formula; space group; case; method; remark; result; experimental value
Tl2FeFCl3; Immm; -; HSE06; not the ground state; calculated band gap 2.63 eV; -
CsRb2CdF5; Immm; -; HSE06; -; calculated minimum direct energy gap 6.423 eV; -
Ru2Ir2Co; No. 160; -; BEEF-vdW; -; "electronic density of states near the Fermi level (within about 0.2 eV) 1.130 states/eV per atom; spin polarization around the Fermi energy -8.97 %; maximum spin magnetic moment on a single atom 1.489 μB"; -
ZnPd2In; No. 123; -; GAM; -; lowest optical-branch frequency at the BZ center (negative for an imaginary mode) 116.6 1/cm; -
Cd4MnPd5; No. 123; AFM, alternating (100) planes; PBEsol; -; average volume per atom 16.0 Å^3/atom; -
cadmium sulfide; No. 152; -; rMS-RPBEl; -; calculated minimum direct energy gap 1.243 eV; CdS (wurtzite, P63mc): band gap 2.42 eV (at Γ)
PbAl2ZrO6; R32; -; SevenNet-l3i5+D3(BJ) (machine-learned potential); -; lowest optical-branch frequency at the BZ center (negative for an imaginary mode) -230.4 1/cm; -
rhombohedral lanthanum gallate; -; P = 1.5 GPa; SCAN0; -; calculated minimum direct energy gap 6.912 eV; LaGaO3 (Pnma) at ambient pressure: band gap 4.4 eV
PbRuO3; No. 11; P = 4 GPa; r2SCAN+D3(BJ); -; average volume per atom 12.6 Å^3/atom; -
Y4CoCuPd; No. 10; -; PBEsol; -; "electronic density of states near the Fermi level (within about 0.4 eV) 0.805 states/eV per atom; arithmetic mean of the Voigt and Reuss shear moduli 26.93 GPa; E_VRH 71.85 GPa; ν (Hill average) 0.334; longitudinal sound velocity vl (polycrystalline) 4.127 km s⁻¹; polycrystalline transverse sound velocity 2.060 km s⁻¹"; -
Zr2FeCoNi2GaAl; No. 25; -; PBEsol+DMFT; -; calculated band gap 0.00 eV; -
NaReF6; No. 166; -; PBEsol; -; "calculated density 4.844 g/cc; average nearest-neighbor distance 1.987 Å; lattice parameter a 7.255 Å; unit cell dimension c 7.291 Å; mean distance between the sodium site and the 12 closest atoms 2.811 Å"; -